DFT results

cubic EuY2O4 in Fd-3m, No. 227 by DFT-r2SCAN -> calculated bandgap 0.76 eV
KVO2(TeO4)·H2O in P21/c by DFT-HSE06 -> calculated bandgap 4.20 eV
Rb2Ba(CO3)2 in R-3m by DFT-HSE06 -> calculated bandgap 5.35 eV
Ca5Si2Sb in I4/mcm by DFT-r2SCAN -> calculated bandgap 0.00 eV
monoclinic Li5NbO5 in C2/m, No. 12 by DFT-HSE06 -> calculated bandgap 5.46 eV
hexagonal YGaO3 in P6_3cm, No. 185 by DD-RSH-CAM with spin-orbit coupling -> calculated bandgap 6.07 eV
orthorhombic BaZn2As2 in Pnma, No. 62 by HSE06+D3 -> calculated bandgap 0.71 eV; vs expt.: BaZn2As2 (tetragonal ThCr2Si2-type (beta), I4/mmm): band gap 0.23 eV (ceramic, four-probe dc conductivity)
cubic BaLa2O4 in Fd-3m, No. 227 by DFT-HSE06 -> calculated bandgap 4.86 eV
BaZnB2O5 in C2 by DFT-r2SCAN -> calculated bandgap 4.17 eV
orthorhombic Ta3W in Immm, No. 71 by DFT-r2SCAN -> calculated bandgap 0.00 eV
monoclinic KNbO(P2O7) in P2_1/c, No. 14 by DFT-HSE06 -> calculated bandgap 5.19 eV
rhombohedral Rh2Pd3 in R-3m, No. 166 by DFT-r2SCAN -> calculated bandgap 0.00 eV
rhombohedral Ba2Ta15O32 in R-3, No. 148 by DFT-r2SCAN -> calculated bandgap 0.00 eV
cubic MoZn3 in Pm-3m, No. 221 by revTPSS -> calculated bandgap 0.00 eV
Ba5Cr5O14 in P-3m1 by DFT-HSE06 -> calculated bandgap 0.32 eV
tetragonal Ag2BeSiS4 in I-4, No. 82 by DFT-HSE06 -> calculated bandgap 3.38 eV
monoclinic LaCO in C2/m, No. 12, start: r²SCAN by GW (G₀W₀@r²SCAN) -> calculated bandgap 5.12 eV
Sr2LaTa3O11 in Immm by DFT-HSE06 -> calculated bandgap 4.62 eV
Zn2SiTe4 in I-4 by r²SCAN+rVV10 -> calculated bandgap 1.21 eV
cubic Sb2S3 in Fd-3m, No. 227 by HSE06+D3 -> calculated bandgap 2.49 eV; vs expt.: Sb2S3 (Pnma): band gap 1.68 eV
orthorhombic BaB4O7 in Pmn2_1, No. 31 by DFT-HSE06 -> calculated bandgap 8.71 eV
Cu2BeSnS4 in I-4 by DFT-HSE06 -> calculated bandgap 1.77 eV
trirutile FeTa2O6 by DFT-r2SCAN -> calculated bandgap 0.86 eV
monoclinic CuZnGaSe3 in Cm, No. 8 by DFT-HSE06 -> calculated bandgap 1.25 eV
cubic Mg6MnO8 in Fm-3m, No. 225 by DFT-HSE06 -> calculated bandgap 4.46 eV
chalcopyrite ZnSnAs2 in I-42d, No. 122 by DFT-HSE06 -> calculated bandgap 0.70 eV; vs expt.: band gap 0.75 eV
monoclinic Mg5NiO6 in C2/m, No. 12 by DFT-HSE06 -> calculated bandgap 5.65 eV
orthorhombic ordered MoTe0.5Se1.5 in Pbcm, No. 57 by DFT-HSE06 -> calculated bandgap 1.32 eV; vs expt.: MoTe0.5Se1.5 (alloy, P63/mmc): optical gap 1.42 eV (1 layer, photoluminescence peak)
monoclinic Al8SiO14 in Cm, No. 8 by DFT-HSE06 -> calculated bandgap 5.21 eV
orthorhombic Nb3S2 in Pnma, No. 62 by r²SCAN+rVV10 -> calculated bandgap 0.00 eV
BiSc3(BO3)4 in R3 by G0W0 with spin-orbit coupling -> calculated bandgap 5.38 eV
monoclinic SrNb2O6 by DFT-HSE06 -> calculated bandgap 4.53 eV; vs expt.: band gap 4.18 eV (powder, UV-vis diffuse reflectance absorption edge)